Calculated properties

compound	space group	system	experiment	functional	remark	result
Ge	-	-	-	PBE0	-	computed Eg^dir 0.704 eV
Pb2SbNbO6	Pmm2	-	-	PBE	doubtful: it includes the strain energy of another functional's geometry	formation enthalpy -1.46 eV atom⁻¹
Pb3ZrNb2O9	P4mm	+1.6% uniaxial strain along [001]	-	MACE-MPA-0 (machine-learned potential)	-	energy relative to the unstrained structure 1.260 meV per atom; σ (uniaxial, tension positive) 1.609 GPa
Hf2PtS5Se	-	two-dimensional structure, in-plane uniaxial ε = +2%, ⊥ shortest lattice translation, other dimensions kept constant	-	PBE	-	energy relative to the unstrained structure 2.261 meV per atom; uniaxial stress as force per unit width (positive for tension) 1.038 N/m
W2Ti2C3Si	P-3m1	under +3.6% shear between [11-20] and [1-100]	-	PW91	-	computed band gap 0.00 eV
Mo2S3Se	-	sheet, +0.5% biaxial strain in its plane	-	revPBE	doubtful	E_vac − E_VBM 5.37 eV
MnRhCd2	Fm-3m	-	-	PBE	-	total magnetic moment per atom 0.92 μB per atom
wurtzite ZnTe	P63mc	-	ZnTe (F-43m): bulk modulus = 51 GPa	PBE	-	bulk modulus B0 43 GPa
MgZnO2	R-3m	-	MgZnO2 (alloy, P63mc): band gap = 4.5 eV (film)	HSE06@PBE	-	computed Eg^dir 4.538 eV
CrMnPSb	P3m1	-	-	r2SCAN	-	density of states N(E) averaged over approximately EF ± 0.2 eV 0.434 states/eV per atom; average vF 4.508 10⁵ m/s; spin polarization around the Fermi energy -15.88 %; maximum spin magnetic moment on a single atom 2.966 μ_B
Ga3Al2InSb6	Cm	uniaxially strained by +1.6% along [100]	-	PBEsol	-	distance from indium to the furthest atom in its first coordination sphere 3.396 Å
HfZrTi2O8	P422	-	-	PBEsol	-	computed Eg^dir 2.955 eV